Calculated properties

HSEsol gives L10 AuCu (space group P4/mmm, no. 123) (+1.6% uniaxial strain parallel to [110]) a computed band gap of 0.00 eV. AM05 gives Mo2S3 (space group P2_1/m, no. 11) (+0.75% (001) biaxial strain) a computed band gap of 0.00 eV. HSEsol predicts that Sc2GaSb (space group Cmcm, no. 63) (-2.4% uniaxial strain parallel to [001]) has a computed band gap of 0.00 eV. HSE06+D3 predicts that C18H16N2O4 (space group P-1, no. 2) (-3% biaxial strain parallel to (100), zero out-of-plane strain) has a computed band gap of 3.47 eV. HSE predicts that Ge4SiC (space group P3m1, no. 156) (-1% (0001) biaxial strain) has a computed band gap of 0.00 eV. GGA-PBEsol predicts that V5RhIn2 (space group P-4m2, no. 115) has a computed band gap of 0.00 eV. GGA-PBEsol gives PdNi6Si4 (space group P3m1, no. 156) (using the PdNi6Ge4 cell parameters) a computed band gap of 0.00 eV. DFT-LDA predicts that Cu2AuGaSe4 (space group I-42m, no. 121) (+2% biaxial strain parallel to (100), zero out-of-plane strain) has a computed band gap of 0.00 eV. HSE03+SOC gives Sc2Se3 (space group Immm, no. 71) a computed band gap of 1.06 eV. When Sc2Se3 (Fddd) is measured, the band gap is 2.13 eV. GGA-PBEsol predicts that Ag4Mg5Al (space group P4/mmm) has a computed band gap of 0.00 eV. HSE predicts that Cs2CaZn2S4 (space group C2/m, no. 12) (using the Cs2CaCd2S4 cell parameters) has a computed band gap of 3.37 eV. HISS predicts that Sc2HfZr3Zn6 (space group I4mm, no. 107) (+1% (001) biaxial strain) has a computed band gap of 0.00 eV. HSE06+D3(BJ) predicts that C9H5N (space group P-1) (+3% biaxial strain in the (010) plane, other dimensions held) has a computed band gap of 3.85 eV. B3LYP gives Zn4STe3 (space group R3m) a computed band gap of 1.73 eV. r²SCAN predicts that Pd3Mg (space group I4/mmm, no. 139) has a computed band gap of 0.00 eV. r²SCAN gives InAl7N2P6 (space group Pmm2, no. 25) (+2.4% uniaxial strain parallel to [010]) a computed band gap of 0.00 eV. PBEsol+DMFT gives Co2PtNi (space group Pmma, no. 51) (P = 4 GPa) a computed band gap of 0.00 eV. GGA-PBEsol predicts that YMn2B6 (space group Immm, no. 71) has a computed band gap of 0.00 eV. HSE gives CaIrAlO6 (space group P-31c, no. 163) (using the BaIrAlO6 cell parameters) (remark: doubtful) a computed band gap of 0.15 eV. HSE06+D3(BJ) predicts that Pd3TeS3Se2 (space group P3m1, no. 156) has a computed band gap of 0.00 eV. GGA-PBEsol gives SiO2 (space group Cc) (-0.75% biaxial strain in the (001) plane) a computed band gap of 5.62 eV. Measurements on unstrained SiO2 (quartz, P3121) find a band gap of 9.0 eV (approximate). HSE gives CaTi2O5 (space group P-1, no. 2) (using the CaGe2O5 cell parameters) a computed band gap of 4.61 eV. GGA-PBEsol gives Sc3Ir2Mg3 (space group P-62m, no. 189) a computed band gap of 0.00 eV. HSE predicts that Ba3SnS4 (space group Pmm2, no. 25) has a computed band gap of 1.37 eV. GGA-PBEsol gives InS (space group P4_12_12, no. 92) a computed band gap of 2.07 eV. In experiments on InS (β, orthorhombic, Pnnm), the band gap is 2.07 eV (indirect). HSE gives La4PtO8 (space group Cmmm) (at 6 GPa) a computed band gap of 3.16 eV. r²SCAN gives Ge2MnReO6 (space group Fm-3m, no. 225) (remark: doubtful) a computed band gap of 0.00 eV. ωB97X gives LaY4LuO9 (space group Cm, no. 8) a computed band gap of 10.69 eV. r²SCAN gives ordered PtSi0.25Ge0.75 (space group Pm, no. 6) (-2% (100) biaxial strain) a computed band gap of 0.00 eV. N12-SX gives Hf2Zr2Al3 (space group P6/mmm) (+2% biaxial strain in the (0001) plane, other dimensions held) a computed band gap of 0.00 eV. rVV10 predicts that Ni3Ga (space group I4/mmm, no. 139) has a computed band gap of 0.00 eV. Experiment gives Ni3Ga (Cu3Au type, Pm-3m) a band gap of 0 eV (a metal, no gap). TPSS gives ordered HfS0.8Se1.2 (space group C2/m, no. 12) a computed band gap of 0.68 eV. Measurements on HfS0.8Se1.2 (alloy, CdI2-type layered hexagonal, P-3m1) find a band gap of 1.54 eV (300 K, optical absorption).